Simulation summary

- ScRu3Be2Al6 [P6/mmm]: r2SCAN meta-GGA calculated density 5.25 g/cm^3, ΔE vs. competing phases 125 meV/atom, cohesive energy E_c 4.88 eV/atom, density of states at the Fermi level 0.24 per eV per atom
- tetragonal Li4CaCr3O12 [I-4]: r2SCAN meta-GGA calculated density 2.65 g/cm^3, ΔE vs. competing phases 80 meV/atom, cohesive energy E_c 4.83 eV/atom
- TiGe2O6 [P42/mnm]: r2SCAN meta-GGA calculated density 5.50 g/cm^3, ΔE vs. competing phases 34 meV/atom, cohesive energy E_c 5.56 eV/atom
- monoclinic Dy2Ru2GaSi3 [P2_1/m]: DFT (PBEsol) calculated density 8.09 g/cm^3, ΔE vs. competing phases 35 meV/atom, density of states at the Fermi level 0.40 per eV per atom
- orthorhombic AlV2O4 [Pmma]: r2SCAN meta-GGA volume 10 Å³ per atom [experiment: AlV2O4 (Fd-3m): volume = 9.82 Å³/atom (diffraction)]
- tetragonal Ge2SiC [I-42d]: HSE06 hybrid DFT calculated band gap 1.4 eV
- orthorhombic HfSnO4 [Pmmm]: HSE06 hybrid DFT calculated band gap 3.0 eV
- triclinic Ga2Al4As6H [P1]: r²SCAN+rVV10 volume 21 Å³ per atom
- monoclinic Ni5MnO6 [C2/m]: r²SCAN+U ΔH_f -1.4 eV/atom
- monoclinic Ta3AuC2Sb [P2_1/m]: DFT (PBEsol) magnetic moment per atom 0.0 μB/atom
- trigonal BaBeGeO4 [P31c]: r2SCAN meta-GGA magnetic moment per atom 0.0 μB/atom
- tetragonal Na2ZrCl6 [P4_2/mnm]: r²SCAN+rVV10 ΔH_f -2.2 eV/atom [experiment: Na2ZrCl6 (P-3m1): formation enthalpy = -1835 kJ/mol (298 K)]
- tetragonal CsNaCu2Se4 [I-42m]: a learned potential, on a structure that the potential relaxed and DFT didn't volume after relaxation with a machine-learning interatomic potential instead of DFT 27.99 Å³ per atom, E_f (MLIP energy and geometry, not DFT-relaxed) -0.541 eV/atom, ΔE_MLIP vs. competing phases (MLIP-relaxed, not DFT-relaxed) 140 meV/atom
- (121)-oriented perovskite DyGaO3 surface: r2SCAN meta-GGA E_surf 1.5 J m-2
- (10-10)-oriented hexagonal Ti3Cr2Ge3 surface [P6_3/mcm]: r2SCAN meta-GGA E_surf 1.6 J m-2
- Au4In7Bi [P-43m], interstitial H: r2SCAN meta-GGA single-atom hydrogen binding energy in the host -0.96 eV, ΔV on adding one H atom 11.4 Å3, change in total magnetic moment of the cell on adding one H atom 0.00 μ_B